Simulation summary

Within PET-OMat-S (machine-learned potential), monoclinic V2TaTiC4 (vanadium tantalum titanium carbide) [No. 12] (remark: without LO-TO splitting) is found to have a highest zone-center phonon of 707 cm-1. Within SevenNet-l3i5+D3(BJ) (machine-learned potential), orthorhombic Sc2TiGeO7 [No. 36] (remark: without LO-TO splitting) is found to have a highest zone-center phonon of 874 cm-1. Within DFT (r2SCAN), orthorhombic In3PAs2 [No. 25] (ε_biax = +2% in the (001) plane) (remark: without LO-TO splitting) is found to have a highest zone-center phonon of 315 cm-1. Within PET-OMAD-S (machine-learned potential), cubic Pt3Hg intermetallic [No. 221] ((111)-plane biaxial strain: +1.6%, cell clamped out of plane) (remark: without LO-TO splitting) is found to have a highest zone-center phonon of 162 cm-1. rhombohedral NaInSe2 (sodium indium selenide) [No. 166] (uniaxial strain ε = +1.2% along [1-100]) was studied in DFT (PBEsol) (remark: without LO-TO splitting), where its highest zone-center phonon equals 199 cm-1. cubic PbSnHfZrO6 [No. 216] was studied in MACE-MPA-0 (machine-learned potential) (remark: without LO-TO splitting), where its highest zone-center phonon equals 811 cm-1. Within SevenNet-0 (machine-learned potential), Ca6TiO8 [Fm-3m] (remark: without LO-TO splitting) is found to have a highest zone-center phonon of 548 cm-1. Within PET-OMat-S+D3(BJ) (machine-learned potential), a sheet of Bi2Te2Se (+2% biaxial strain in its plane) (remark: without LO-TO splitting) is found to have a highest zone-center phonon of 155 cm-1. Within GFN1-xTB (tight binding), a two-dimensional structure of ordered W0.5Mo0.5SSe (+1.6% uniaxial strain along the shortest lattice vector) (remark: without LO-TO splitting) is found to have a highest zone-center phonon of 392 cm-1. Within DFT (PBE), hexagonal copper indium disulfide (CuInS2) [No. 194] (remark: without LO-TO splitting) is found to have a highest zone-center phonon of 425 cm-1. As measured, CuInS2 (I-42d) has a highest zone-centre phonon of 328 cm⁻¹ (infrared spectroscopy). rhombohedral PbSiAs2 [No. 160] (ε_biax = -0.75% in the (0001) plane) was studied in PBE+D3(BJ) (remark: without LO-TO splitting), where its highest zone-center phonon equals 432 cm-1. Within SevenNet-0 (machine-learned potential), orthorhombic ordered Sn0.25Ge0.75S [No. 65] (remark: without LO-TO splitting) is found to have a highest zone-center phonon of 221 cm-1.